DFT results

* TiSrO<sub>3</sub> (P4mm, No. 99): DFT-PBEsol (remark: without LO-TO splitting) maximum zone-center phonon frequency (no LO-TO splitting) 544 cm^-1; vs expt.: TiSrO3 (cubic perovskite, Pm-3m): highest zone-centre phonon = 546.1 cm⁻¹ (single crystal, 300 K, FTIR reflectivity)
* Ga<sub>2</sub>BiLaO<sub>6</sub> (R3, No. 146): BLYP (remark: without LO-TO splitting) maximum zone-center phonon frequency (no LO-TO splitting) 603 cm^-1
* TiHfO4 (Cmmm), on the lattice of GeHfO4: DFT-PBE (remark: without LO-TO splitting) maximum zone-center phonon frequency (no LO-TO splitting) 822 cm^-1
* IrSn2 (Fm-3m), at 4 GPa: SevenNet-l3i5 (machine-learned potential) (remark: without LO-TO splitting) maximum zone-center phonon frequency (no LO-TO splitting) 106 cm^-1
* Li4PH (I41/a): DFT-PBE (remark: without LO-TO splitting) maximum zone-center phonon frequency (no LO-TO splitting) 908 cm^-1
* SiTi (Fm-3m, No. 225), (001) plane strained biaxially by -1%: DFT-PBEsol (remark: without LO-TO splitting) maximum zone-center phonon frequency (no LO-TO splitting) 426 cm^-1
* tetragonal TiPbO<sub>3</sub> (P4mm, No. 99): DFT-PBE (remark: without LO-TO splitting) maximum zone-center phonon frequency (no LO-TO splitting) 749 cm^-1; vs expt.: highest zone-centre phonon = 794 cm⁻¹ (tetragonal, single crystal, A1(LO3) mode, Raman)
* NaAsNCl (R3m, No. 160): PET-MAD-S 1.6 (machine-learned potential) (remark: without LO-TO splitting) maximum zone-center phonon frequency (no LO-TO splitting) 486 cm^-1
* CdZnO2 (P3m1), +3% biaxial strain in the (0001) plane: PET-MAD-S 1.6 (machine-learned potential) (remark: without LO-TO splitting) maximum zone-center phonon frequency (no LO-TO splitting) 517 cm^-1
* tetradymite-type Sb2SeTe2 (R-3m), +3% uniaxial strain along [11-20], other dimensions held: DFT (LDA) (remark: without LO-TO splitting) maximum zone-center phonon frequency (no LO-TO splitting) 175 cm^-1; vs expt.: unstrained Sb2SeTe2 (rhombohedral tetradymite-type, R-3m): highest zone-centre phonon = 168 cm⁻¹ (300 K, polarised micro-Raman)
* theta-TaN: vdW-DF-cx (remark: without LO-TO splitting) maximum zone-center phonon frequency (no LO-TO splitting) 557 cm^-1
* SrNaP (P-62m, No. 189), (0001) plane strained biaxially by +1%: PET-MAD-S 1.6 (machine-learned potential) (remark: without LO-TO splitting) maximum zone-center phonon frequency (no LO-TO splitting) 251 cm^-1
* Pb<sub>2</sub>GeGa<sub>5</sub> (P3m1, No. 156): PET-MAD-S 1.6 (machine-learned potential) (remark: without LO-TO splitting) maximum zone-center phonon frequency (no LO-TO splitting) 286 cm^-1
* Al<sub>2</sub>GaInSe<sub>6</sub> (R3, No. 146): MACE-MPA-0 (machine-learned potential) (remark: without LO-TO splitting) maximum zone-center phonon frequency (no LO-TO splitting) 255 cm^-1
* ZrHfN<sub>2</sub> (P4/mmm, No. 123), (001) plane strained biaxially by -0.8%: DFT-PBEsol (remark: without LO-TO splitting) maximum zone-center phonon frequency (no LO-TO splitting) 541 cm^-1
* SnZn<sub>4</sub>SiO<sub>8</sub> (I-4, No. 82): DFT-r2SCAN (remark: without LO-TO splitting) maximum zone-center phonon frequency (no LO-TO splitting) 868 cm^-1
* TaScCl<sub>8</sub> (P2, No. 3): PET-OMat-S+D3(BJ) (machine-learned potential) (remark: without LO-TO splitting) maximum zone-center phonon frequency (no LO-TO splitting) 408 cm^-1
* Sn2CO6 (C222): DFT-PBE (remark: without LO-TO splitting) maximum zone-center phonon frequency (no LO-TO splitting) 1059 cm^-1
* Sn2GeSi (P-4m2): DFT-PBEsol (remark: without LO-TO splitting) maximum zone-center phonon frequency (no LO-TO splitting) 324 cm^-1
* Mn<sub>3</sub>Sr<sub>2</sub>BaO<sub>9</sub> (P-3m1, No. 164): PET-OMat-S (machine-learned potential) (remark: not the ground state; without LO-TO splitting) maximum zone-center phonon frequency (no LO-TO splitting) 515 cm^-1
* Ru<sub>3</sub>Nb<sub>2</sub> (R-3m, No. 166): PET-OMat-S (machine-learned potential) (remark: without LO-TO splitting) maximum zone-center phonon frequency (no LO-TO splitting) 212 cm^-1
* SnZrS<sub>4</sub>, nanosheet, ΔL/L<sub>0</sub> = +2.4% along the in-plane direction orthogonal to a shortest lattice vector, other dimensions clamped: rev-vdW-DF2 (remark: without LO-TO splitting) maximum zone-center phonon frequency (no LO-TO splitting) 332 cm^-1
* Hg2ZnS2Se (P3m1), -3% uniaxial strain along [1-100]: DFT-PBE (remark: without LO-TO splitting) maximum zone-center phonon frequency (no LO-TO splitting) 275 cm^-1
* MoW<sub>3</sub>O<sub>12</sub> (Pmm2, No. 25): DFT-PBEsol (remark: without LO-TO splitting) maximum zone-center phonon frequency (no LO-TO splitting) 1025 cm^-1
* LiInCl4, sheet: DFT-PBE (remark: without LO-TO splitting) maximum zone-center phonon frequency (no LO-TO splitting) 331 cm^-1
* ZnPbSSe (P3m1, No. 156), +3% uniaxial deformation along [0001], cell otherwise fixed: rev-vdW-DF2 (remark: without LO-TO splitting) maximum zone-center phonon frequency (no LO-TO splitting) 266 cm^-1
* B2 AlRu (Pm-3m, No. 221), ε_[001] = -1.5%, uniaxial: DFT (LDA) (remark: without LO-TO splitting) maximum zone-center phonon frequency (no LO-TO splitting) 330 cm^-1
* cubic Mg<sub>2</sub>Ge, in the unit cell of Mg<sub>2</sub>Si: DFT-PBEsol (remark: without LO-TO splitting) maximum zone-center phonon frequency (no LO-TO splitting) 260 cm^-1
* LiBSe2 (P3m1): SevenNet-l3i5 (machine-learned potential) (remark: without LO-TO splitting) maximum zone-center phonon frequency (no LO-TO splitting) 717 cm^-1
* K2Si2O5 (I41/a): MACE-MPA-0 (machine-learned potential) (remark: without LO-TO splitting) maximum zone-center phonon frequency (no LO-TO splitting) 1095 cm^-1
* SnGe (F-43m), +1.5% biaxial strain in the (001) plane: PET-OMAD-S (machine-learned potential) (remark: without LO-TO splitting) maximum zone-center phonon frequency (no LO-TO splitting) 223 cm^-1
* Cs2Ge2Cl3Br3 (P-4m2): PET-OMAD-S (machine-learned potential) (remark: without LO-TO splitting) maximum zone-center phonon frequency (no LO-TO splitting) 190 cm^-1